Computed values

1. YAg2Ga2 (space group I4/mmm): DFT (PBEsol) (remark: without LO-TO splitting) highest optical phonon frequency at Γ 195 cm⁻¹
2. WCoFe6 (space group Fmmm): hybrid DFT (HSE06) (remark: doubtful: it relaxed to a cell whose proportions differ from the given one's by over 8%) atomic volume 13.0 A^3/atom
3. Hf5FeZn4 (space group P4/mmm): DFT (LDA) DOS near EF (about ±0.2 eV) 0.442 states/eV per atom, near-EF spin polarization 15.73 %, Hill-averaged shear modulus GH 48.62 GPa, polycrystalline Young's modulus (Hill) 131.2 GPa, second-order elastic constant C11 195.3 GPa, second-order elastic constant C12 122.3 GPa
4. C2H6N10O2 (space group P-1), +1% biaxial strain parallel to (001): HSE06+D3 atomic volume 9.2 A^3/atom [observed: unstrained C2H6N10O2 (P-1): volume 8.77 Å³/atom (298 K, diffraction)]
5. GaAlSe2 (space group P-6m2): rev-vdW-DF2 bulk modulus K 30 GPa
6. MgTiAg4 (space group Cmmm), -1.5% uniaxial strain parallel to [100]: DFT (PBEsol) DOS near EF (about ±0.2 eV) 0.468 states/eV per atom, ΔE vs. the undeformed cell 1.936 meV atom⁻¹, uniaxial stress (tension positive) -2.624 GPa
7. WSnS2Se2 (space group R3m), under an applied pressure of 4.5 GPa: r2SCAN+D3(BJ) lattice parameter a 3.402 Å, c 35.51 Å, crystallographic density Dx 7.343 g/cc, mean nearest-neighbor separation 2.524 Å, minimum first-shell distance around Sn 2.531 Å, maximum first-shell bond length around tin 2.635 Å
8. TiPt2Se3Te3 (space group P31m): r2SCAN-L calculated direct band gap 0.215 eV
9. Ag4PtCu3 (space group C2/m): SG4 DOS near EF (about ±0.2 eV) 0.271 states/eV per atom
10. MnPt7 (space group I4/mmm), +1.5% uniaxial strain parallel to [110]: DFT (r2SCAN) DOS near EF (about ±0.2 eV) 0.980 states/eV per atom, near-EF spin polarization 15.62 %, maximum site-projected spin moment 4.073 μB, ΔE vs. the undeformed cell 2.293 meV atom⁻¹, uniaxial stress (tension positive) 3.212 GPa
11. Co (space group P4132), -3.6% biaxial strain in the (001) plane, other dimensions held: DFT (PBEsol) DOS near EF (about ±0.4 eV) 1.023 states/eV per atom, near-EF spin polarization -51.94 %, maximum site-projected spin moment 1.661 μB, mean in-plane stress σ∥ (positive = tensile) -23.91 GPa [observed: unstrained Co (P63/mmc): ordered moment 1.72 μB (for Co, 0 K, neutron diffraction)]
12. AuCoCl3 (space group Cmc2_1): DFT (PBEsol) net spin moment 0.60 Bohr magnetons per atom
13. Sr4CoAg3 (space group R-3m): optB86b-vdW (remark: not the ground state) DOS near EF (about ±0.2 eV) 1.100 states/eV per atom, near-EF spin polarization -37.64 %, maximum site-projected spin moment 1.364 μB
14. VCoSi (space group P-62m), on the lattice of MnCoSi: DFT (PBEsol) mean nearest-neighbor separation 2.316 Å, mean distance d_avg of the 15 nearest atoms from the V site 2.715 Å
15. Ag4AlGa3Te8 (space group C2): OFR2 effective mass of electrons 0.08 m0
16. IrBiO4 (space group C2/c): DFT (PBEsol) DOS near EF (about ±0.4 eV) 0.572 states/eV per atom